DFT-PBEsol predicts that Pd$_{6}$FeMn (P4/mmm) (-1.5% equibiaxial strain in (001)) has a lattice constant a of 5.345 Å, a lattice constant c of 3.910 Å, a density of 11.14 g/cm³, a mean distance to the nearest neighbour of 2.663 Å, a shortest distance from Mn to its first shell of neighbours of 2.672 Å and a longest distance from Mn to its first shell of neighbours of 2.728 Å.

PET-OMat-S (machine-learned potential) gives ordered Sc$_{0.5}$Ga$_{0.5}$N (P3m1) a lowest optical phonon at the zone centre (negative if imaginary) of 140.5 cm⁻¹.

SevenNet-l3i5+D3(BJ) (machine-learned potential) predicts that Zn$_{2}$HgCdS$_{4}$ (P3m1) (+2% equibiaxial strain in (10-10)) has an energy relative to the unstrained cell of 5.157 meV/atom and a mean in-plane stress, positive in tension of 1.836 GPa.

GLLB-SC predicts that alpha-AlPO$_{4}$ (remark: doubtful) has a hole mass (harmonic mean over directions) of 4.739 m_e.

DFT-PBEsol predicts that ScHfMg$_{2}$Ca$_{2}$Ge$_{4}$ (Amm2) (+0.8% equibiaxial strain in (001)) has a lattice constant a of 4.129 Å, a lattice constant b of 10.33 Å, a lattice constant c of 9.758 Å, a density of 5.128 g/cm³, a mean distance to the nearest neighbour of 2.721 Å and a shortest distance from Ge to its first shell of neighbours of 2.458 Å.

DFT-PBEsol predicts that ordered Sn$_{0.4}$Si$_{0.6}$ (Cm) (+2% equibiaxial strain in (001)) has a density of states within about 0.2 eV of the Fermi level of 0.065 states/eV per atom, an energy relative to the unstrained cell of 7.460 meV/atom and a mean in-plane stress, positive in tension of 2.347 GPa.

DFT-PBE predicts that ordered PbS$_{0.6}$Se$_{0.4}$ (Imm2) (remark: doubtful) has an electron effective mass of 0.17 m_e.

PET-OMat-S (machine-learned potential) gives TaScN$_{2}$ (P6$_{3}$/mmc) (sheared by +4.5% between the [0001] and [1-100] axes) an energy relative to the unstrained cell of 13.14 meV/atom and a shear stress of 8.441 GPa.

r2SCAN+D4 predicts that NaSb (P6$_{3}$/mmc) (initialized in the wurtzite phase) has a density of states within about 0.2 eV of the Fermi level of 0.724 states/eV per atom.

DFT-PBE predicts that Ag$_{4}$Li$_{2}$O$_{3}$ (P-3m1) has a density of states within about 0.2 eV of the Fermi level of 0.462 states/eV per atom.

CHGNet 0.3.0 (machine-learned potential) predicts that fergusonite NbLaO$_{4}$ (+3% equibiaxial strain in (001)) has a volume of 15 Å³/atom. As measured, unstrained NbLaO4 (C2/c) has a volume of 13.85 Å³/atom (diffraction).

PET-MAD-S 1.6 (machine-learned potential) predicts that ordered ReS1.5Te0.5 (Imm2, no. 44) (remark: doubtful: it includes the strain energy of another functional's geometry) has a formation energy of -0.2 eV/atom.

DFT-PBEsol predicts that TlAl2CAs (P4mm) (remark: doubtful) has a density of states within about 0.2 eV of the Fermi level of 0.098 states/eV per atom.

DFT-PBEsol predicts that ZnCdSSe (R3m) (remark: without LO-TO splitting) has a highest zone-center phonon of 276 cm-1.

DFT-PBEsol predicts that an isolated sheet of Sb$_{2}$Se$_{3}$ has a hole mass (harmonic mean over directions) of 0.538 m_e.

DFT-PBE predicts that Ta$_{2}$SrLi$_{2}$S$_{7}$ (I4/mmm) (under 4 GPa) has a change in volume of -8.502 %.